First-principles data

crystal, space group, case, experiment, theory, remark, result
RbH8InN4, P4/n, -, -, PW91, doubtful: it includes the strain energy of another functional's geometry, energy of formation -0.3 eV/atom
tetragonal barium oxide, P4/nmm, -, BaO (Fm-3m): highest zone-centre phonon 146 cm⁻¹ (infrared TO mode), r2SCAN+rVV10, without LO-TO splitting, top optical phonon 314 cm-1
PbTaVS₆, -, atomically thin sheet, -, DFT-LDA, -, mean distance to the nearest neighbour 2.399 Å; height between the outermost atoms 2.834 Å; lattice constant a 6.216 Å; mean distance from the Pb site to its 6 nearest neighbours 2.834 Å
PdFe, Pm-3m, on the lattice of CoFe, "unstrained PdFe (disordered fcc, Fm-3m): saturation moment per atom 1.5 μB (298 K, atomically disordered)", DFT (PBEsol), -, net moment 1.6 μB/atom